Crystal	Space group	System	Method	Remark	Result	measured
GaAsSiS	P3m1	-	SevenNet-l3i5+D3(BJ) (machine-learned potential)	without LO-TO splitting	highest Γ-point phonon frequency 384 cm⁻¹	-
ZrVC2	P63/mmc	-	GGA-PBEsol	-	C33 451.0 GPa; C44 207.1 GPa; isotropic Poisson ratio (VRH) 0.252; speed of sound (longitudinal, polycrystalline) 8.451 km s⁻¹; isotropic aggregate VS 4.868 km s⁻¹; θD^el 732.1 K	-
Ca4Mg4SnGe3	I4mm	-	MACE-MPA-0 (machine-learned potential)	-	Voigt–Reuss–Hill shear modulus 29.35 GPa; VRH Young's modulus 71.93 GPa; frequency of the highest optical mode at Γ in the computed cell 279.1 cm⁻¹; mixing enthalpy with respect to P4/nmm CaMgSn and P4/nmm CaMgGe 10.62 meV per atom; isotropic Poisson ratio (VRH) 0.225; speed of sound (longitudinal, polycrystalline) 4.986 km s⁻¹	-
2H beta-GaSe	-	under uniaxial strain of -1.5% in the [1-100] direction	HSE06+D3	without LO-TO splitting	highest Γ-point phonon frequency 313 cm⁻¹	unstrained GaSe (hexagonal layered (beta), P63/mmc): highest zone-centre phonon = 306.4 cm⁻¹ (single crystal, Raman scattering)
TiMoP2	P-3m1	-	r²SCAN	-	density of states N(E) averaged over approximately EF ± 0.2 eV 0.459 states/eV per atom; Fermi-surface average of vF 3.197 10⁵ m/s; Drude plasma energy ħω_p averaged over directions 3.383 eV; unscreened plasma energy in the basal plane 3.557 eV; ħω_p,c 3.005 eV; bulk resistivity × MFP, directional mean 17.00 10⁻¹⁶ Ω m²	-
V3S2	I4/mmm	-	HSE	-	density of states N(E) averaged over approximately EF ± 0.2 eV 0.601 states/eV per atom	-
TaNbCu2Si4	P4mm	-	optPBE-vdW	-	density of states N(E) averaged over approximately EF ± 0.2 eV 0.207 states/eV per atom	-
tetrataenite (NiFe)	-	-	EAM (force field)	without LO-TO splitting	highest Γ-point phonon frequency 512 cm⁻¹	-